Calculated properties

We ran LAK on CuCrS2 (space group R3m) (+3% biaxial strain in the (0001) plane, other dimensions held) and found that its net moment is 0.75 μB/atom.
We ran rVV10 on Ga4TeSe3 (space group P3m1) (+0.75% uniaxial strain along [11-20]) (remark: without LO-TO splitting) and found that its top optical phonon is 279 cm-1.
When C1 Si1 Ta1 V1 (space group R3m, #160) (at 10 GPa) is calculated with GGA-PBE, the density of states within about 0.2 eV of the Fermi level is 0.894 states/eV per atom and the mean Fermi velocity is 3.464 10⁵ m/s.
When Ce3Tl (space group Pm-3m) (+3% biaxial strain in the (001) plane) is calculated with r²SCAN (remark: doubtful), the volume is 30.2 Å³/atom.
When Al2 Cu1 Ni1 (space group P4/mmm, #123) (on the lattice of RuCuAl2) is calculated with SevenNet-0 (machine-learned potential) (remark: without LO-TO splitting), the top optical phonon is 269 cm-1.
When Cd1 Li2 Nb2 O7 (space group I4/mmm, #139) is calculated with MACE-MPA-0 (machine-learned potential), the volume is 12.3 Å³/atom.
When Pb4SnSe5 (space group I4/mmm) is calculated with PET-MAD-S 1.6 (machine-learned potential), the volume is 29.2 Å³/atom.
We ran r²SCAN on face-centered cubic Ag and found that its mean Fermi velocity is 14.66 10⁵ m/s and its melting point is 1000 K. In the lab, it shows a melting point of 1234 K.
When ordered InGa0.5Al0.5S3 (space group R3, #146) is calculated with GGA-PBE (remark: doubtful: it includes the strain energy of another functional's geometry), the energy of formation is -0.65 eV/atom.
When Al2 In1 O6 Sc1 (space group R3, #146) (-2% biaxial strain in the (11-20) plane) is calculated with HSE, the calculated band gap is 5.21 eV.
When ordered Hf0.5Zr0.5O2 (space group Pc, #7) (+1% biaxial strain in the (001) plane, other dimensions held) is calculated with HSE06@PBE, the calculated smallest direct gap is 6.193 eV.
When B1 Ga1 P2 (space group R3m, #160) (-4.5% biaxial strain in the (0001) plane, other dimensions held) is calculated with PET-OMat-S+D3(BJ) (machine-learned potential), the lowest optical phonon at the zone centre (negative if imaginary) is 117.9 cm⁻¹.
When F2 Mo1 O4 Sn1 (space group Pmmm, #47) (at 6 GPa) is calculated with r²SCAN, the calculated band gap is 0.00 eV.
When C1 Ga1 Ge1 V1 (space group R3m, #160) is calculated with PET-OMAD-S (machine-learned potential), the energy of formation is 0.35 eV/atom.
We ran GGA-PBEsol on In3PSb2 (space group P3m1) (on the lattice of In3AsSb2) and found that its density of states within about 0.2 eV of the Fermi level is 0.060 states/eV per atom.
When Cs4CdAsP (space group R3m) is calculated with r²SCAN (remark: without LO-TO splitting), the top optical phonon is 329 cm-1.
When O12 Pb2 Sn1 Sr2 Ti2 Zr1 (space group I4mm, #107) is calculated with CHGNet 0.3.0 (machine-learned potential), the volume is 13.5 Å³/atom.
We ran GW (G0W0@PBE) on Ga2 In1 O6 Sc1 (space group P-3m1, #164) and found that its calculated band gap is 3.69 eV.
When As2 In3 P1 (space group P3m1, #156) is calculated with GGA-PBEsol (remark: doubtful), the elastic constant C13 is 34.56 GPa, the elastic constant C33 is 108.0 GPa and the elastic constant C44 is 22.42 GPa.
When CuAu-I ordered In0.5Ga0.5As (space group P-4m2, #115) is calculated with GGA-PBEsol, the lattice constant a is 4.148 Å, the lattice constant c is 5.903 Å, the density is 5.467 g/cm³, the mean distance to the nearest neighbour is 2.513 Å, the shortest distance from As to its first shell of neighbours is 2.480 Å and the longest distance from As to its first shell of neighbours is 2.615 Å.
When Si1 Ti1 (space group F-43m, #216) (at 12 GPa) is calculated with RPBE, the volume is 21.3 Å³/atom.
When Hf1 N3 Ti2 (space group I4/mmm, #139) (-1.2% biaxial strain in the (100) plane) is calculated with GGA-PBE, the volume is 10.2 Å³/atom.
We ran GW (G0W0@PBE) on vacancy-ordered double perovskite Cs2PtCl6 (space group Fm-3m, #225) and found that its calculated band gap is 4.37 eV. Experiment gives it an optical gap of 2.16 eV (powder).
We ran r²SCAN+rVV10 on As1 O6 Pb1 Sb1 (space group P-31c, #163) (+2.4% biaxial strain in the (0001) plane, other dimensions held) (remark: doubtful: it includes the strain energy of another functional's geometry) and found that its energy relative to the unstrained cell is 28.93 meV/atom.